Li₃AuTl₂ (P3m1) by r2SCAN meta-GGA => volume 19.2 Å³/atom
Ti3Se4 (P63/m) by r2SCAN meta-GGA => volume 21.8 Å³/atom
CaIn₂Bi₂ (P6₃/mmc) by r2SCAN+rVV10 => volume 33.8 Å³/atom
Y₂Fe₂Co₁₅ (R3̄m) by r2SCAN meta-GGA => volume 12.7 Å³/atom
Ba₂SrTi₂O₇ (I4/mmm) by HSE06 hybrid DFT => volume 13.8 Å³/atom
Cu₂B₂TeS₃ (C2) by r2SCAN meta-GGA => volume 15.8 Å³/atom
LiY4Ni3 (I4/mmm) by r2SCAN meta-GGA => volume 20.1 Å³/atom
RbLaS₂ (R3̄m) by r2SCAN meta-GGA => volume 30.9 Å³/atom; vs expt.: volume = 30.54 Å³/atom (293 K, diffraction)
BaTeSe₂ (Pm) by r2SCAN meta-GGA => volume 32.2 Å³/atom
KAg₃In₂ (Cmcm) by r2SCAN meta-GGA => volume 25.7 Å³/atom
Fe5GaAl2 (P4/mmm) by r2SCAN meta-GGA => volume 11.6 Å³/atom
ScFeCo₂ (Fm3̄m) by r2SCAN meta-GGA => volume 13.3 Å³/atom